Calculated properties

According to r²SCAN, Sc2Ni2Si [Immm] (-0.75% biaxial strain in the (001) plane) (remark: without LO-TO splitting) has a highest Γ-point phonon frequency of 399 cm⁻¹.

According to HISS, CHfNTa [No. 51] (keeping the HfZrCN lattice) has a calculated VBM–CBM gap of 0.00 eV.

According to PBEsol, Cd2Mg2Se5Zn [No. 44] has an average volume per atom of 26.1 A^3/atom.

According to PBEsol+DMFT, BiIrTi [No. 216] (P = 2 GPa) has a largest screened d-shell local moment in the paramagnetic phase of 0.012 Bohr magnetons and a largest instantaneous d-electron local moment of 1.574 Bohr magnetons.

According to rVV10, rubidium hexachlorozirconate [No. 148] ((11-20) biaxial strain, ε = +2.4%) (remark: without LO-TO splitting) has a highest Γ-point phonon frequency of 317 cm⁻¹.

According to r²SCAN+D3(BJ), InSSb3Te5 [No. 6] has a density of 6.141 g/cm^3, a mean distance to the closest neighbouring atom of 2.877 Å, a cell length a of 7.323 Å, a lattice parameter b of 4.190 Å, a unit-cell parameter c of 10.42 Å and a β (conventional cell) of 103.3 °.

At the HSE06 level, NaSnP [R3m] shows a calculated VBM–CBM gap of 1.04 eV. In the lab, NaSnP (P63mc) shows a band gap of 0.95 eV (powder, diffuse reflectance).

According to LDA, AlCHfNb [No. 186] has an average volume per atom of 14.9 A^3/atom.

According to LDA, GaPt2Ti3 [No. 123] has a formation energy from the elements of -0.81 eV/atom.

At the PET-OMat-S (machine-learned potential) level, Cu2FeNi [No. 99] shows an average volume per atom of 11.5 A^3/atom.

According to mBEEF, GeNiPdZr [No. 216] has an average volume per atom of 15.1 A^3/atom.

According to r²SCAN, AuHfTi [No. 129] has a ρ × λ parallel to the c axis of 21.00 10⁻¹⁶ Ω m².

According to r²SCAN, As3In4P [No. 12] has a DOS near EF (about ±0.4 eV) of 0.463 states/eV per atom.

According to TASK, HfO8TiW2 [No. 44] (keeping the HfZr2TiO8 lattice) has a DOS near EF (about ±0.4 eV) of 0.261 states/eV per atom, a spin polarisation of the electronic states near the Fermi level of 28.32 % and a largest local magnetic moment (spin contribution) of 1.365 Bohr magnetons.

According to PBEsol, LiMgY2 [No. 99] has a compression modulus of 35 GPa.

According to r²SCAN, AlGaMn [No. 131] (remark: doubtful) has a lowest zone-center optical phonon frequency (negative if imaginary) of 98.66 cm⁻¹.